[r²SCAN+rVV10] Sc2GeS5 (Pmm2): energy of formation = -1.5 eV/atom
[r²SCAN+U] MgV3O7 (Pnma, no. 62): density = 3.65 g/cm³, energy above competing phases = 29 meV/atom
[r2SCAN] Lu2TaMnC3 (Cm, no. 8): largest atomic moment = 2.71 μB, magnetisation = 0.00 T, size of the spin polarisation at Fermi level = 0.00 %, lead of parallel spins over the best other order = -37 meV per magnetic atom
[r2SCAN] Mn2CoGe (I-4m2, no. 119): net moment = 0.2 μB/atom; vs measured: Mn2CoGe (F-43m): saturation moment per atom 0.7475 μB (polycrystal, 5 K, SQUID)